DFT results

1. Al₃PAs₂ (space group I-4m2): PET-OMat-S (machine-learned potential) stiffness matrix element C44 53.77 GPa, νH 0.256, empirical-model Hv 6.323 GPa, polycrystalline longitudinal sound velocity 6.316 km/s, aggregate shear-wave velocity VS 3.615 km/s, Debye temperature (elastic) 422.9 K
2. MgZn4O5 (space group R3m): rigid-ion Morse (force field) stiffness matrix element C44 31.43 GPa
3. rock-salt hafnium mononitride: DFT-r2SCAN stiffness matrix element C44 127.7 GPa, νH 0.254, polycrystalline longitudinal sound velocity 6.057 km/s, aggregate shear-wave velocity VS 3.479 km/s, Debye temperature (elastic) 508.4 K [lab value: C44 150 GPa (295 K, neutron scattering), Poisson's ratio 0.28 (sound velocity), Debye temperature 421 K (B1, calorimetric, computed per mole of metal atoms only, low-temperature specific heat)]
4. CdRuPBi (space group R3m): PET-OMAD-S (machine-learned potential) stiffness matrix element C44 15.02 GPa, νH 0.417, polycrystalline longitudinal sound velocity 3.149 km/s, aggregate shear-wave velocity VS 1.189 km/s, Debye temperature (elastic) 145.4 K
5. ScMn₂BiO₆ (space group R3): CHGNet 0.3.0 (machine-learned potential) stiffness matrix element C44 36.17 GPa, νH 0.355, polycrystalline longitudinal sound velocity 5.119 km/s, aggregate shear-wave velocity VS 2.426 km/s, Debye temperature (elastic) 352.1 K
6. Pb2Pd3Ga (space group R-3m): PET-MAD-S 1.6 (machine-learned potential) stiffness matrix element C44 10.31 GPa
7. MgCd3Zn2S6 (space group P3m1): PET-OMat-S (machine-learned potential) stiffness matrix element C44 18.51 GPa, νH 0.335, polycrystalline longitudinal sound velocity 4.609 km/s, aggregate shear-wave velocity VS 2.296 km/s, Debye temperature (elastic) 267.4 K
8. BeLiAs (space group P6₃/mmc): PET-MAD-S 1.6 (machine-learned potential) stiffness matrix element C44 17.72 GPa, νH 0.227, polycrystalline longitudinal sound velocity 5.673 km/s, aggregate shear-wave velocity VS 3.371 km/s, Debye temperature (elastic) 443.2 K
9. Ru3Co2Ni3 (space group P-4m2): PET-OMat-S (machine-learned potential) stiffness matrix element C44 142.8 GPa, νH 0.289, polycrystalline longitudinal sound velocity 5.751 km/s, aggregate shear-wave velocity VS 3.132 km/s, Debye temperature (elastic) 454.6 K
10. MgZnSe2 (space group P3m1): PET-MAD-S 1.6 (machine-learned potential) stiffness matrix element C44 17.74 GPa, νH 0.320, polycrystalline longitudinal sound velocity 4.409 km/s, aggregate shear-wave velocity VS 2.271 km/s, Debye temperature (elastic) 260.5 K
11. Y2ZnO4 (space group R3m): MACE-MPA-0 (machine-learned potential) stiffness matrix element C44 49.20 GPa, νH 0.339, polycrystalline longitudinal sound velocity 6.072 km/s, aggregate shear-wave velocity VS 2.996 km/s, Debye temperature (elastic) 407.0 K
12. GaB5N5P (space group P3m1): PET-OMat-S (machine-learned potential) stiffness matrix element C44 181.0 GPa, νH 0.202, empirical-model Hv 28.73 GPa, polycrystalline longitudinal sound velocity 11.24 km/s, aggregate shear-wave velocity VS 6.875 km/s, Debye temperature (elastic) 1143 K